DFT results

Q: What does r2SCAN give for Ca$_3$PBr$_3$ in Pm$\bar{3}$m, cubic (uniaxial strain ε = -1% along [001])?
A: The minimum optical phonon frequency ω$_{min}$ at the Γ point (imaginary modes negative) is 42.83 cm⁻¹, the average ε$_∞$ is 4.476 and the orientationally averaged refractive index in the long-wavelength limit is 2.116.

Q: What does r2SCAN give for RhNiCu in P4mm, tetragonal?
A: The minimum optical phonon frequency ω$_{min}$ at the Γ point (imaginary modes negative) is 87.42 cm⁻¹.

Q: What does CHGNet 0.3.0 (machine-learned potential) give for NaAgAl2S4 in I-4 (-1% biaxial strain in the (001) plane) (remark: without LO-TO splitting)?
A: The highest-frequency Γ mode without LO–TO splitting is 357 cm⁻¹.

Q: What does PBEsol give for HfTaNbC3 in Imm2 (-0.5% uniaxial strain along [100])?
A: The minimum optical phonon frequency ω$_{min}$ at the Γ point (imaginary modes negative) is 142.3 cm⁻¹.

Task: estimate the PET-MAD-S 1.6 (machine-learned potential) result for LiTaF$_6$ in Fm$\bar{3}$m, cubic.
Answer: V/N 15 Å^3/atom

Task: estimate the r2SCAN result for layered LiCoO2 in R-3m (remark: without LO-TO splitting).
Answer: highest-frequency Γ mode without LO–TO splitting 609 cm⁻¹
In experiments on LiCoO2 (R-3m), the highest zone-centre phonon is 595 cm⁻¹ (rhombohedral layered, Raman spectroscopy).

Q: What does WC give for Rb$_3$KSe$_2$ in P$\bar{4}$m2, tetragonal?
A: The formation energy is -1.1 eV per atom.

Task: estimate the PBEsol result for PbSi$_5$ in C2/m, monoclinic.
Answer: minimum optical phonon frequency ω$_{min}$ at the Γ point (imaginary modes negative) 35.35 cm⁻¹

Q: What does HSE06 give for GaAl3N4 in P3m1 (+0.75% uniaxial strain along [0001])?
A: The theoretical E$_g$ is 4.6 eV.
In experiments on GaAl3N4 (alloy, P63mc), the band gap is 5.2 eV (film, doped, 295 K, photoluminescence).

Task: estimate the PBEsol result for CoPdNi$_2$ in R3m, rhombohedral (+1.2% equibiaxial strain in (0001)).
Answer: density of electronic states g(E) within roughly 0.2 eV on either side of the Fermi level 1.270 states/eV per atom, ⟨v$_F$⟩ 2.712 10⁵ m/s, spin polarisation near the Fermi level -71.08 %, largest atomic spin magnetic moment 1.852 μ_B, E$_{strain}$ 4.336 meV atom⁻¹ and average in-plane stress (σ$_{xx}$ + σ$_{yy}$)/2 (tensile > 0) 4.724 GPa

Q: What does r2SCAN give for Cs$_6$OTe$_2$ in P$\bar{3}$m1, trigonal?
A: The a-axis length is 8.226 angstrom, the cell length c is 6.607 angstrom, the crystallographic density D$_x$ is 4.583 g cm⁻³ and the nearest-neighbor distance averaged over all atoms is 3.100 angstrom.

Q: What does HSE06 give for Au2Ga2Te3Se in C2 (-1.2% biaxial strain in the (001) plane)?
A: The theoretical E$_g$ is 0.3 eV.

Task: estimate the r2SCAN result for RbCaCO$_3$F in P$\bar{6}$m2, hexagonal.
Answer: crystallographic density D$_x$ 3.245 g cm⁻³, nearest-neighbor distance averaged over all atoms 1.794 angstrom, a-axis length 5.136 angstrom, cell length c 4.581 angstrom and mean Ca-site bond distance (CN = 8) 2.504 angstrom

Task: estimate the PBEsol result for AlCdInO4 in R3m.
Answer: V/N 12 Å^3/atom

Task: estimate the PBEsol result for SrCaCu$_2$Ga$_2$ in P$\bar{3}$m1, trigonal.
Answer: V/N 21 Å^3/atom

Q: What does PBEsol give for SrNiTeO6 in P312?
A: The elastic constant C$_{13}$ is 60.74 GPa, the elastic constant C$_{33}$ is 127.8 GPa, the elastic constant C$_{44}$ is 43.42 GPa, the Poisson's ratio (Voigt–Reuss–Hill average) is 0.294, the v$_L$ (polycrystal) is 5.802 km/s and the polycrystalline transverse sound velocity is 3.133 km/s.